When GaIn4As3Bi2 in R3m, No. 160 is calculated with DFT (PBEsol), the cell volume per atom is 31 Å³ per atom. We ran DFT-LDA on In4BP2Sb3 in R3m, No. 160 and found that its cell volume per atom is 27 Å³ per atom. When Ru2ZrN in Cmmm, No. 65 is calculated with DFT (PBEsol), the cell volume per atom is 14 Å³ per atom. When L10 ZnPt is calculated with DFT (r2SCAN), the cell volume per atom is 14 Å³ per atom. In the lab, ZnPt (P4/mmm) shows a volume of 14.40 Å³/atom (diffraction). When Ta2Al in P-62m, No. 189 is calculated with PET-MAD-S 1.6 (machine-learned potential), the cell volume per atom is 17 Å³ per atom. When LaGaAl3 in I4mm, No. 107 is calculated with DFT (PBEsol), the cell volume per atom is 20 Å³ per atom. When AlIn4P4Sb in P1 is calculated with PET-MAD-S 1.6 (machine-learned potential), the cell volume per atom is 26 Å³ per atom. When ZrS3 in P21/m (-3.6% biaxial strain in the (001) plane) is calculated with r2SCAN+D3(BJ), the cell volume per atom is 20 Å³ per atom. When Sn3S5Te in P31m, No. 157 is calculated with HSE06+D3(BJ), the cell volume per atom is 23 Å³ per atom. We ran MACE-MPA-0 (machine-learned potential) on Ba2Ni3S5 in Cmmm, No. 65 and found that its cell volume per atom is 23 Å³ per atom. When Hf3S3Se2Te in P3m1, No. 156 (+1.5% biaxial strain in the (0001) plane) is calculated with rev-vdW-DF2, the cell volume per atom is 25 Å³ per atom. When GaPOS3 in P1, No. 1 is calculated with DFT (r2SCAN), the cell volume per atom is 21 Å³ per atom. When layered perovskite strontium orthotitanate is calculated with r2SCAN+rVV10, the cell volume per atom is 13 Å³ per atom. As measured, Sr2TiO4 (I4/mmm) has a volume of 13.58 Å³/atom (diffraction). When Ba8Ni3Pt in R-3m, No. 166 is calculated with HISS, the cell volume per atom is 45 Å³ per atom. We ran hybrid DFT (HSE06) on Rh2ZnIn in P4/mmm, No. 123 (-2% biaxial strain in the (110) plane) and found that its cell volume per atom is 14 Å³ per atom. We ran HISS on inverse Heusler Mn2CoSi (remark: doubtful) and found that its cell volume per atom is 13 Å³ per atom. We ran DFT-LDA on CsNa2H3 in Immm, No. 71 and found that its cell volume per atom is 18 Å³ per atom. We ran DFT (r2SCAN) on LaCo2BSi in I4mm, No. 107 and found that its cell volume per atom is 15 Å³ per atom. We ran DFT (PBEsol) on PNO in I212121 (+0.8% uniaxial strain along [100]) and found that its cell volume per atom is 13 Å³ per atom. When GaAlBi2 in I-42d, No. 122 is calculated with r2SCAN+D4, the cell volume per atom is 32 Å³ per atom. We ran PET-OMAD-S (machine-learned potential) on rhombohedral BTO (at 4 GPa) and found that its cell volume per atom is 12 Å³ per atom. In the lab, BaTiO3 (R3m) at ambient pressure shows a volume of 12.84 Å³/atom (diffraction). When CsRbMg2Cl6 in Fm-3m, No. 225 is calculated with DFT (r2SCAN), the cell volume per atom is 26 Å³ per atom. We ran DFT (PBEsol) on Ag2HgGeSe3Te in Cm, No. 8 (at 3 GPa) and found that its cell volume per atom is 25 Å³ per atom. We ran DFT (r2SCAN) on AgAuCuPSe4 in I-4 and found that its cell volume per atom is 23 Å³ per atom.